Computed values

LiSbAs2 (I-42d) was studied in GGA-PBEsol (remark: without LO-TO splitting), where its ω_max(Γ) equals 368 cm^-1.

4H-Ag (No. 194) ((0001) biaxial strain, ε_∥ = +2%, ε_⊥ = 0) was studied in GFN1-xTB (tight binding) (remark: without LO-TO splitting), where its ω_max(Γ) equals 152 cm^-1.

Within GGA-PBEsol, CaYAsS (No. 160) (remark: without LO-TO splitting) is found to have an ω_max(Γ) of 237 cm^-1.

Ti₂WNi (No. 123) was studied in LDA (remark: without LO-TO splitting), where its ω_max(Γ) equals 316 cm^-1.

AlBN₂ (No. 6) (uniaxially strained by +2% along [100]) was studied in rev-vdW-DF2 (remark: without LO-TO splitting), where its ω_max(Γ) equals 1386 cm^-1.

Within GGA-PBEsol, K3RbBr4 (Cmmm) (on the lattice of K3RbCl4) (remark: without LO-TO splitting) is found to have an ω_max(Γ) of 168 cm^-1.

WC-type NbN was studied in AM05 (remark: without LO-TO splitting), where its ω_max(Γ) equals 548 cm^-1.

Zr3TiBi2P2 (P3m1) was studied in GGA-PBEsol (remark: without LO-TO splitting), where its ω_max(Γ) equals 393 cm^-1.

IrAl₆Si₂ (No. 189) was studied in MACE-MPA-0 (machine-learned potential) (remark: without LO-TO splitting), where its ω_max(Γ) equals 329 cm^-1.

Within r²SCAN+D3(BJ), Zr₃S₅Se (No. 146) (remark: without LO-TO splitting) is found to have an ω_max(Γ) of 324 cm^-1.

Within SevenNet-0+D3(BJ) (machine-learned potential), Ba₂CdTeO₆ (No. 148) (remark: without LO-TO splitting) is found to have an ω_max(Γ) of 701 cm^-1. Experimentally, Ba2CdTeO6 (Fm-3m) has a highest zone-centre phonon of 745 cm⁻¹ (powder, Raman).

Within HSE, VCuGa₂ (No. 123) (remark: without LO-TO splitting) is found to have an ω_max(Γ) of 283 cm^-1.

MgLaAg₂Al (No. 119) (in the MgLaCu₂Al lattice) was studied in GGA-PBEsol (remark: without LO-TO splitting), where its ω_max(Γ) equals 333 cm^-1.

Within LDA, tetradymite (Bi₂Te₂S) (No. 166) (remark: without LO-TO splitting) is found to have an ω_max(Γ) of 198 cm^-1.

Within HSE, MgIn₂SnAs₄ (No. 121) (under an applied pressure of 0.5 GPa) (remark: without LO-TO splitting) is found to have an ω_max(Γ) of 293 cm^-1.

Cd₃Zn₂Se₂Te₃ (No. 160) was studied in HSE (remark: without LO-TO splitting), where its ω_max(Γ) equals 217 cm^-1.